Computed values

Formula & Space group & Case & Theory & Volume [A^3/atom] & measured \\
\hline
orthorhombic Ba2TiSnO6 (barium titanium tin oxide) & Pmm2, orthorhombic & (100) biaxial strain, ε = +1.2% & MACE-MPA-0 (machine-learned potential) & 14 & - \\
trigonal Cd4SSe2Te & P3m1, trigonal & - & GGA-PBEsol & 29 & - \\
NiCo2Si6 & P-3m1 & - & r²SCAN & 13 & - \\
trigonal Nb3RuN4 (niobium ruthenium nitride) & P3m1, trigonal & (0001) biaxial strain, ε = -0.75% & GGA-PBEsol & 10 & - \\
A15 RhNb3 & - & - & GGA-PBEsol & 17 & volume = 16.73 Å³/atom (diffraction) \\
trigonal ordered AlSe0.75S0.25 & P3m1, trigonal & - & PET-OMAD-S+D3(BJ) (machine-learned potential) & 23 & - \\
orthorhombic ordered Na0.5Li0.5C & Imm2, orthorhombic & - & SevenNet-l3i5 (machine-learned potential) & 16 & - \\
rhombohedral ScGaZnO4 (scandium gallium zinc oxide) & R3m, rhombohedral & - & r²SCAN & 11 & - \\
rhombohedral SnSi5C6 & R3, rhombohedral & -2.25% uniaxial strain parallel to [1-100] & GFN1-xTB (tight binding) & 11 & - \\
cubic MoCoSi (molybdenum cobalt silicide) & F-43m, cubic & - & PET-OMat-S (machine-learned potential) & 14 & - \\
orthorhombic LaAlO3 (lanthanum aluminum oxide) & Imma, orthorhombic & - & GGA-PBEsol & 11 & LaAlO3 (Pm-3m): volume = 11.08 Å³/atom (diffraction) \\
InGaO3 & R-3 & - & PBE+D3(BJ) & 12 & InGaO3 (P63/mmc): volume = 11.42 Å³/atom (diffraction) \\
rhombohedral Li8ZrO6 (lithium zirconium oxide) & R-3, rhombohedral & - & PET-OMAD-S (machine-learned potential) & 9 & - \\
MoCo2Al & P4/mmm & - & GGA-PBE & 12 & - \\
rhombohedral NiSnO3 (nickel tin oxide) & R-3, rhombohedral & - & CHGNet 0.3.0 (machine-learned potential) & 11 & - \\
monoclinic MgZnCo2F10 (magnesium zinc cobalt fluoride) & C2, monoclinic & - & r²SCAN & 12 & - \\
trigonal NiLiO6Br & P312, trigonal & - & GGA-PBE & 11 & - \\
tetragonal intermetallic Lu2Mn5Ga9 & I4/mmm, tetragonal & - & GGA-PBE & 16 & - \\
tetragonal Cs2PdCl4 (cesium palladium chloride) & P4/mmm, tetragonal & - & GGA-PBEsol & 36 & volume = 36.76 Å³/atom (diffraction) \\
TiNbC2 & R-3m & - & GGA-PBE & 11 & - \\
tetragonal ZrPbO2Se & P4/mmm, tetragonal & - & GGA-PBE & 19 & - \\
cubic perovskite CsGeCl3 & - & - & SCAN & 29 & - \\
Na2LiS3 & Amm2 & - & GGA-PBE & 21 & - \\
open-framework Si (Si24) & Cmcm & - & EDIP (force field) & 22 & Si (Fd-3m): volume = 20.02 Å³/atom (298 K, diffraction) \\
Cd4S2SeTe & P3m1 & P3m1 order with 10% unlike pairs & MACE-MPA-0 (machine-learned potential) & 30 & - \\
tetragonal ordered Sn0.2Ge0.8O & I4/mmm, tetragonal & - & GGA-PBE & 18 & - \\
orthorhombic TiGeO4 & Cmmm, orthorhombic & - & GGA-PBE & 10 & - \\
rhombohedral MgPbSe2 (magnesium lead selenide) & R3m, rhombohedral & - & RPBE & 35 & - \\
trigonal GaAl2P3 (gallium aluminum phosphide) & P3m1, trigonal & - & GFN1-xTB (tight binding) & 22 & - \\
monoclinic ordered CdS0.75Se0.25 & Pm, monoclinic & - & Stillinger-Weber (force field) & 26 & - \\
monoclinic LuCsC2O6 & C2/c, monoclinic & under 10 GPa pressure & SevenNet-0 (machine-learned potential) & 12 & - \\
cubic intermetallic NiW2 & Fm-3m, cubic & - & LAK & 16 & - \\